DFT results

Q: What does r²SCAN+rVV10 give for zinc-blende HgTe?
A: The isotropic modulus of rigidity is 13.2 GPa, the Young's modulus of a randomly oriented polycrystal is 36.1 GPa, the isotropic Poisson ratio ν is 0.361, the c$_{11}$ is 52.8 GPa, the c$_{12}$ is 38.4 GPa and the c$_{13}$ is 38.4 GPa.
As measured, HgTe (F-43m) has a shear modulus of 14.7 GPa, a Young's modulus of 39.4 GPa (290 K, Hill average from single-crystal stiffnesses), a Poisson's ratio of 0.35 (290 K, Hill average from single-crystal stiffnesses), a C11 of 53.61 GPa (sphalerite, 300 K) and a C12 of 38.1 GPa (zincblende, 290 K).

Task: estimate the SCAN result for Ag (Fm-3m).
Answer: isotropic modulus of rigidity 31.0 GPa, Young's modulus of a randomly oriented polycrystal 85.0 GPa, isotropic Poisson ratio ν 0.371, c$_{11}$ 132 GPa, c$_{12}$ 98.2 GPa and c$_{13}$ 98.2 GPa
In the lab, it shows a shear modulus of 29 GPa (polycrystal, cast block, average over directions, torsion), a Young's modulus of 78 GPa, a Poisson's ratio of 0.37 (fcc), a C11 of 120 GPa (fcc, single crystal, 298 K) and a C12 of 93.4 GPa (fcc, 298 K).

Task: estimate the DFT (PBEsol) result for bcc Fe (Im-3m).
Answer: isotropic modulus of rigidity 107 GPa, Young's modulus of a randomly oriented polycrystal 277 GPa, isotropic Poisson ratio ν 0.297, c$_{11}$ 329 GPa, c$_{12}$ 177 GPa and c$_{13}$ 177 GPa
When it is measured, the shear modulus is 81.6 GPa (293 K), the Young's modulus is 211 GPa (ferrite (bcc), 293 K, dynamic technique), the Poisson's ratio is 0.3 (bcc), the C11 is 237 GPa (α, bcc, single crystal, 298 K) and the C12 is 141 GPa (α, single crystal).

Q: What does vdW-DF-cx give for Mn$_2$BaP$_2$ (I4/mmm)?
A: The isotropic modulus of rigidity is 52.0 GPa, the Young's modulus of a randomly oriented polycrystal is 132 GPa, the isotropic Poisson ratio ν is 0.270, the c$_{11}$ is 154 GPa, the c$_{12}$ is 78.5 GPa and the c$_{13}$ is 69.7 GPa.

Q: What does vdW-DF3-opt2 give for rock-salt EuO?
A: The isotropic modulus of rigidity is 68.7 GPa, the Young's modulus of a randomly oriented polycrystal is 170 GPa, the isotropic Poisson ratio ν is 0.241, the c$_{11}$ is 232 GPa, the c$_{12}$ is 48.0 GPa and the c$_{13}$ is 48.0 GPa.
Experimentally, it has a C11 of 192 GPa (78 K) and a C12 of 42.5 GPa (78 K).

Task: estimate the r²SCAN+D4 result for dhcp La (P63/mmc).
Answer: isotropic modulus of rigidity 12.7 GPa, Young's modulus of a randomly oriented polycrystal 32.2 GPa, isotropic Poisson ratio ν 0.268, c$_{11}$ 41.0 GPa, c$_{12}$ 18.2 GPa and c$_{13}$ 10.6 GPa
In experiments on it, the shear modulus is 14.3 GPa (4-layer polytype, CRC handbook value), the Young's modulus is 38.4 GPa (low reliability) and the Poisson's ratio is 0.288 (derived from other measured elastic data).

Q: What does rVV10 give for rock-salt EuSe?
A: The isotropic modulus of rigidity is 32.7 GPa, the Young's modulus of a randomly oriented polycrystal is 80.1 GPa, the isotropic Poisson ratio ν is 0.224, the c$_{11}$ is 125 GPa, the c$_{12}$ is 9.7 GPa and the c$_{13}$ is 9.7 GPa.
In experiments on it, the C11 is 116 GPa (cubic, 77 K) and the C12 is 12 GPa (cubic, 77 K).

Q: What does optB88-vdW give for CsCl-type TlBr?
A: The isotropic modulus of rigidity is 10.5 GPa, the Young's modulus of a randomly oriented polycrystal is 27.7 GPa, the isotropic Poisson ratio ν is 0.315, the c$_{11}$ is 41.9 GPa, the c$_{12}$ is 16.5 GPa and the c$_{13}$ is 16.5 GPa.
Experiment gives it a shear modulus of 8.9 GPa, a Young's modulus of 24 GPa, a Poisson's ratio of 0.33, a C11 of 37.6 GPa (cubic, single crystal, 298 K) and a C12 of 14.8 GPa (single crystal, 293 K, ultrasonic).